DFT results

Q: What does PBEsol give for HgCdMn2S3Se [Pm] (remark: not the ground state)?
A: The magnetization M is 1.25 μB/atom.

Q: What does rSCAN give for ZnPtRhMn [F-43m]?
A: The magnetization M is 1.14 μB/atom.

Q: What does LDA+U give for VBa2SbO6 [Fm-3m]?
A: The magnetization M is 0.20 μB/atom.

Task: estimate the PBEsol result for Co3HoB2 [P6/mmm] (remark: doubtful: the cells may be in different spin or electronic states, so their differences needn't come from the stated change).
Answer: magnetization M 0.71 μB/atom
Measurements on Co3HoB2 (P6/mmm) find a saturation moment per atom of 1.627 μB (magnetization at 4.2 K up to 7 T).

Task: estimate the HISS result for VCl2 [C2/m].
Answer: magnetization M 0.00 μB/atom

Q: What does LDA give for Cu3BaO4 [Cmmm] (+4.5% uniaxial deformation along [001], cell otherwise fixed)?
A: The magnetization M is 0.00 μB/atom.

Q: What does PBEsol give for MoV2TaO6 [R3] (at 2.5 GPa) (remark: doubtful: it relaxed to a cell whose proportions differ from the given one's by over 8%)?
A: The magnetization M is 0.30 μB/atom.

Task: estimate the AM05+SOC result for MnPdLaGe2 [I-4m2] (+1% equibiaxial strain in (110)).
Answer: magnetization M 0.78 μB/atom

Q: What does WC give for Co2RuScC [P4/mmm] (+2% equibiaxial strain in (001))?
A: The magnetization M is 0.20 μB/atom.

Task: estimate the LDA result for Ni3Ir2Co4 [C2/m].
Answer: magnetization M 0.34 μB/atom

Task: estimate the MS-PBEl result for Fe2CaSi2N [I4/mmm].
Answer: magnetization M 0.50 μB/atom

Task: estimate the r2SCAN+SOC result for PdCoTi4 [P4/mmm].
Answer: magnetization M 0.09 μB/atom

Q: What does AM05 give for FePb [Cmmm]?
A: The magnetization M is 1.19 μB/atom.

Task: estimate the LDA result for PbCoNb [F-43m] (same cell size and shape as NbIrPb).
Answer: magnetization M 0.00 μB/atom

Task: estimate the PBEsol result for Mn3Nb2Sc [P4/mmm].
Answer: magnetization M 0.20 μB/atom

Q: What does r2SCAN+SOC give for VIr2Ga [Fm-3m]?
A: The magnetization M is 0.49 μB/atom.